Computed values

With MEAM (force field), we obtain for B11 ZrAg in P4/nmm a volume per atom of 20.0 A^3/atom. Measurements on ZrAg (P4/nmm) find a volume of 19.85 Å³/atom (diffraction).

Calculations on NbTaNa2O6 in P4/mmm with LDA yield a ρ_calc of 5.742 g/cm^3, a mean NN distance of 2.121 angstrom, a mean bond length at the Ta site for 6-fold coordination of 1.960 angstrom and a mean bond length at the Nb site for 6-fold coordination of 1.958 angstrom.